DFT results

* 2H-SiC [P63mc], (10-10) surface, 5.3 Å film, hydrogen-capped: r²SCAN calculated smallest direct gap 4.001 eV [experiment: bulk SiC (cubic, F-43m): smallest direct gap = 6.0 eV (300 K)]
* SnSSe [C2/m], two-dimensional (2D) nanosheet, 2L: HSE calculated smallest direct gap 1.565 eV
* In4Ga2TeSe5 [Cm]: r2SCAN+D3(BJ) calculated smallest direct gap 0.731 eV
* α-tin [Fd-3m], (001) surface, 10.0-Å-thick slab passivated with hydrogen: DFT-LDA calculated smallest direct gap 0.393 eV [experiment: bulk Sn (α, Fd-3m): band gap = 0.0 eV (0 K)]
* NaCl-type sodium hydride, (001) surface, 16.8 Å thick film: HSE06@PBE calculated smallest direct gap 4.722 eV
* In2PAs [I-42d], (110) surface, 12.9 Å film: GGA-PBEsol calculated smallest direct gap 0.679 eV
* Bi4S3Se3 [Pm], sheet, 2 layers: PBE0@PBE calculated smallest direct gap 2.319 eV
* BeZnSTe [R3m], (11-20) surface, 3.9 Å thick film: PBE+D3(BJ) calculated smallest direct gap 3.399 eV
* Ga2AlAs2Sb [I-4m2]: HSE calculated smallest direct gap 0.911 eV
* 1T-tin diselenide, two-dimensional (2D) nanosheet, 2L: r2SCAN+rVV10 calculated smallest direct gap 1.205 eV [experiment: bulk SnSe2 (CdI2 type, P-3m1): smallest direct gap = 1.97 eV (single crystal, 77 K, allowed direct transitions, optical absorption edge)]
* Li4SSe [R-3m], (11-20) surface, 4.2 Å thick film: HSE calculated smallest direct gap 4.189 eV
* Cd2HgSTe2 [Imm2], (010) surface, 6.7 Å film: HSE06@PBE calculated smallest direct gap 1.467 eV
* LiF (lithium fluoride) [Fm-3m], (110) surface, 10.1 Å thick film: rSCAN calculated smallest direct gap 6.864 eV [experiment: bulk LiF (Fm-3m): band gap = 13.6 eV (direct)]
* WSSe [P-3m1], two-dimensional (2D) nanosheet, 3L: vdW-DF-cx calculated smallest direct gap 1.230 eV [experiment: WSSe (alloy, P63/mmc): optical gap = 1.77 eV (1 layer, micro-photoluminescence peak)]
* SnBeS2 [Cm], two-dimensional (2D) nanosheet, layer count 1: HSE06@PBE calculated smallest direct gap 3.624 eV
* hexagonal-diamond Ge [P63/mmc], (11-20) surface, 4.0 Å film, hydrogen-capped: GGA-PBEsol calculated smallest direct gap 2.981 eV
* ZnHgTe2 [R3m], (11-20) surface, 11.3 Å film: GGA-PBE calculated smallest direct gap 0.815 eV
* LiGaS2 [Pmn21], (100) surface, 17.1 Å film: r²SCAN calculated smallest direct gap 2.673 eV [experiment: bulk LiGaS2 (orthorhombic Pna21): band gap = 4.15 eV (single crystal, optical absorption)]
* WMoO6 [Pmn21], sheet, 2 layers: rev-vdW-DF2 calculated smallest direct gap 2.122 eV
* Cd2SSe [P3m1], (11-20) surface, 8.6 Å thick film: HSE06@PBE calculated smallest direct gap 2.455 eV
* Ga2AlP2As [Cm], (010) surface, 3.9 Å film: PBE0@PBE calculated smallest direct gap 3.470 eV
* CaI2 (calcium iodide) [Pnnm], (001) surface, 11.4 Å thick film: HSE06@PBE calculated smallest direct gap 4.674 eV
* NaMgF3 [Pnma], (100) surface, 11.0 Å film: PBE0@PBE calculated smallest direct gap 8.882 eV
* rhombohedral bismuth triiodide, two-dimensional (2D) nanosheet, layer count 1: HSE06@PBE (remark: doubtful: the k-points may have missed a band edge, or a crossing of bands) calculated smallest direct gap 3.512 eV [experiment: bulk BiI3 (R-3): smallest direct gap = 1.96 eV (single crystal, spectroscopic ellipsometry)]